First-principles data

[an independent-particle absorption spectrum (r²SCAN, shifted to HSE06's gap)] B4 Ga8 O18 (space group Cm): calculated absorption onset relative to the band gap = 1.05 eV, birefringence (λ = 589 nm) = 0.043, refractive index at a wavelength of 589 nm = 1.70
[an independent-particle absorption spectrum (r²SCAN, shifted to HSE06's gap)] Cd1 Se8 Zn7 (space group F-43m): calculated absorption onset relative to the band gap = 0.03 eV
[an independent-particle absorption spectrum (r²SCAN, shifted to HSE06's gap)] zircon-type scandium orthophosphate (space group I4_1/amd): calculated absorption onset relative to the band gap = 0.31 eV, birefringence (λ = 589 nm) = 0.101, refractive index at a wavelength of 589 nm = 1.83
[an independent-particle absorption spectrum (r²SCAN, shifted to G0W0's gap)] B1 Ca3 O3 Sb1 (space group P6_3/mmc), gap: G0W0, wavelength: 589, thickness: 500: calculated absorption onset relative to the band gap = 0.22 eV, refractive index at a wavelength of 589 nm = 2.28, birefringence (λ = 589 nm) = 0.075
[an independent-particle absorption spectrum (r²SCAN, shifted to HSE06's gap)] Sr2DyTaO6 (space group P21/c), gap: HSE06, wavelength: 470, thickness: 500 (remark: 4f levels left out): calculated absorption onset relative to the band gap = 0.17 eV, refractive index at a wavelength of 470 nm = 2.02, birefringence (λ = 470 nm) = 0.011
[an independent-particle absorption spectrum (r²SCAN, shifted to G0W0's gap)] Al1 In2 N3 (space group Cmc2_1), gap: G0W0, wavelength: 589, thickness: 500: calculated absorption onset relative to the band gap = 0.02 eV, refractive index at a wavelength of 589 nm = 2.51, birefringence (λ = 589 nm) = 0.002
[an independent-particle absorption spectrum (r²SCAN, shifted to G0W0's gap)] LiSi2N3 (space group Cmc21): calculated absorption onset relative to the band gap = 0.44 eV, birefringence (λ = 589 nm) = 0.025, refractive index at a wavelength of 589 nm = 1.93
[an independent-particle absorption spectrum (r²SCAN, shifted to HSE06's gap)] STO (SrTiO3) (space group Amm2): calculated absorption onset relative to the band gap = 0.49 eV, birefringence (λ = 589 nm) = 0.020, refractive index at a wavelength of 589 nm = 2.29 [lab value: SrTiO3 (cubic, Pm-3m): refractive index 2.41 (mean index); SrTiO3 (phase not stated): size of the birefringence 0.0024 (single crystal, fully 18O-substituted, approximate low-temperature maximum, under 1.40 kV/cm along [110], rotating analyzer)]
[an independent-particle absorption spectrum (r²SCAN, shifted to HSE06's gap)] Ga1 N2 Y1 (space group Pna2_1): calculated absorption onset relative to the band gap = 0.10 eV, birefringence (λ = 589 nm) = 0.080, refractive index at a wavelength of 589 nm = 2.44
[an independent-particle absorption spectrum (r²SCAN, shifted to HSE06's gap)] Ca2 Hf3 O8 (space group C2/m), gap: HSE06, wavelength: 589, thickness: 500: calculated absorption onset relative to the band gap = 0.45 eV, refractive index at a wavelength of 589 nm = 1.91, birefringence (λ = 589 nm) = 0.089
[an independent-particle absorption spectrum (r²SCAN, shifted to HSE06's gap)] Ag2 Al2 Se3 Te1 (space group C2): calculated absorption onset relative to the band gap = 0.18 eV, birefringence (λ = 589 nm) = 0.067, refractive index at a wavelength of 589 nm = 2.72
[an independent-particle absorption spectrum (r²SCAN, shifted to HSE06's gap)] Cu1 K2 Nb1 Se4 (space group Fddd), gap: HSE06, wavelength: 589, thickness: 500: calculated absorption onset relative to the band gap = 0.26 eV, refractive index at a wavelength of 589 nm = 2.55, birefringence (λ = 589 nm) = 0.299
[an independent-particle absorption spectrum (r²SCAN, shifted to HSE06's gap)] Ag2 Cd1 Si1 Te4 (space group I-42m): calculated absorption onset relative to the band gap = 0.09 eV, birefringence (λ = 589 nm) = 0.087, refractive index at a wavelength of 589 nm = 3.46
[an independent-particle absorption spectrum (r²SCAN+rVV10, shifted to HSE06's gap)] In1 S3 Si1 (space group P-31m): calculated absorption onset relative to the band gap = 0.82 eV, birefringence (λ = 589 nm) = 0.245, refractive index at a wavelength of 589 nm = 2.72
[an independent-particle absorption spectrum (r²SCAN, shifted to HSE06's gap)] Sb3 Sc1 Te6 (space group R-3m): calculated absorption onset relative to the band gap = 0.36 eV, birefringence (λ = 589 nm) = 1.559, refractive index at a wavelength of 589 nm = 5.84
[r2SCAN meta-GGA] stannite-type Cu2CdSiTe4, gap: own, wavelength: 589, thickness: 500: calculated absorption onset relative to the band gap = 0.06 eV, calculated Kane energy parameter of the lowest vertical band-to-band transition = 6.26 eV, refractive index at a wavelength of 589 nm = 3.76, birefringence (λ = 589 nm) = 0.187
[an independent-particle absorption spectrum (r²SCAN, shifted to HSE06's gap)] Al1 In1 O3 (space group P6_3/mmc): calculated absorption onset relative to the band gap = 0.34 eV, birefringence (λ = 589 nm) = 0.044, refractive index at a wavelength of 589 nm = 1.87
[an independent-particle absorption spectrum (r²SCAN, shifted to HSE06's gap)] bismuth oxyselenide (Bi2O2Se) (space group I4/mmm): calculated absorption onset relative to the band gap = 1.07 eV, birefringence (λ = 589 nm) = 0.701, refractive index at a wavelength of 589 nm = 3.76
[an independent-particle absorption spectrum (r²SCAN, shifted to HSE06's gap)] stannite Cu2ZnGeS4 (space group I-42m): calculated absorption onset relative to the band gap = 0.04 eV, birefringence (λ = 589 nm) = 0.345, refractive index at a wavelength of 589 nm = 2.93 [lab value: Cu2ZnGeS4 (I-4): refractive index 2.65 (at 886 nm, variable-angle spectroscopic ellipsometry)]
[r2SCAN meta-GGA] Ag2 Ge1 Te4 Zn1 (space group I-4), gap: own, wavelength: 589, thickness: 500: calculated absorption onset relative to the band gap = 0.14 eV, calculated Kane energy parameter of the lowest vertical band-to-band transition = 2.61 eV, refractive index at a wavelength of 589 nm = 2.91, birefringence (λ = 589 nm) = 0.211
[an independent-particle absorption spectrum (r²SCAN, shifted to HSE06's gap)] In3Al5O12 (space group Ia-3d): calculated absorption onset relative to the band gap = 0.61 eV, birefringence (λ = 589 nm) = 0.000, refractive index at a wavelength of 589 nm = 1.87
[an independent-particle absorption spectrum (r²SCAN, shifted to HSE06's gap)] In2 S1 Te1 (space group P3m1): calculated absorption onset relative to the band gap = 0.89 eV, birefringence (λ = 589 nm) = 0.124, refractive index at a wavelength of 589 nm = 3.60
[an independent-particle absorption spectrum (r²SCAN, shifted to HSE06's gap)] rhodochrosite (manganese(II) carbonate) (space group R-3c): calculated absorption onset relative to the band gap = 0.17 eV, birefringence (λ = 589 nm) = 0.198, refractive index at a wavelength of 589 nm = 1.77 [lab value: size of the birefringence 0.22 (rhodochrosite, at 589 nm), refractive index 1.738 (calcite type, geometric mean of ordinary (twice) and extraordinary indices)]
[an independent-particle absorption spectrum (r²SCAN, shifted to HSE06's gap)] S3 Sb4 Te3 (space group Pmc2_1): calculated absorption onset relative to the band gap = 0.29 eV, birefringence (λ = 589 nm) = 1.015, refractive index at a wavelength of 589 nm = 5.85